Simulation summary

Calculations on Si5CGe4 (Imm2) with MACE-MPA-0 (machine-learned potential) (remark: without LO-TO splitting) yield a highest phonon wavenumber at q = 0 (without LO–TO splitting) of 518 cm⁻¹. With DFT-PBEsol, we obtain for cubic WNb (Pm$\bar{3}$m, cubic) (remark: without LO-TO splitting) a highest phonon wavenumber at q = 0 (without LO–TO splitting) of 237 cm⁻¹. Calculations on cubic TiGe (F$\bar{4}$3m, cubic) with DFT-r2SCAN (remark: without LO-TO splitting) yield a highest phonon wavenumber at q = 0 (without LO–TO splitting) of 261 cm⁻¹. In experiments on Ge0.25Si0.75 (diamond-type random alloy, Fd-3m), the highest zone-centre phonon is 502 cm⁻¹ (film, 300 K, Raman scattering). With DFT-PBEsol, we obtain for monoclinic ordered Ge$_{0.25}$Si$_{0.75}$ (C2/m, monoclinic) (at a pressure of 3 GPa) (remark: without LO-TO splitting) a highest phonon wavenumber at q = 0 (without LO–TO splitting) of 518 cm⁻¹. With PET-OMat-S (machine-learned potential), we obtain for orthorhombic NbZr$_3$Si$_4$ (Pmmm, orthorhombic) (remark: without LO-TO splitting) a highest phonon wavenumber at q = 0 (without LO–TO splitting) of 365 cm⁻¹. With PET-OMat-S (machine-learned potential), we obtain for orthorhombic PdAuBi$_8$ (C222, orthorhombic) (remark: without LO-TO splitting) a highest phonon wavenumber at q = 0 (without LO–TO splitting) of 103 cm⁻¹. With MACE-MPA-0 (machine-learned potential), we obtain for tetragonal ordered Nb$_{0.8}$Ta$_{0.2}$N (I4/mmm, tetragonal) (remark: without LO-TO splitting) a highest phonon wavenumber at q = 0 (without LO–TO splitting) of 555 cm⁻¹. Calculations on Mg2C (Fm-3m) with DFT-PBEsol (remark: without LO-TO splitting) yield a highest phonon wavenumber at q = 0 (without LO–TO splitting) of 407 cm⁻¹. Calculations on tetragonal ThRh$_2$Si$_2$ (I4/mmm, tetragonal) (biaxially strained by -1.2% in the (100) plane) with PET-OMat-S (machine-learned potential) (remark: without LO-TO splitting) yield a highest phonon wavenumber at q = 0 (without LO–TO splitting) of 416 cm⁻¹. As measured, unstrained Tl3SbS3 (R3m) has a highest zone-centre phonon of 326 cm⁻¹ (powder, 77 K, infrared absorption). Calculations on rhombohedral Tl$_3$SbS$_3$ (R3m, rhombohedral) (uniaxially strained by +1.5% along [11$\bar{2}$0]) with DFT-r2SCAN (remark: without LO-TO splitting) yield a highest phonon wavenumber at q = 0 (without LO–TO splitting) of 323 cm⁻¹. Calculations on orthorhombic Sn$_2$AsF (Pmn2$_1$, orthorhombic) with optB88-vdW (remark: doubtful; without LO-TO splitting) yield a highest phonon wavenumber at q = 0 (without LO–TO splitting) of 225 cm⁻¹. Calculations on NaBi (P4/mmm) (at 1.5 GPa) with DFT-PBEsol (remark: without LO-TO splitting) yield a highest phonon wavenumber at q = 0 (without LO–TO splitting) of 179 cm⁻¹.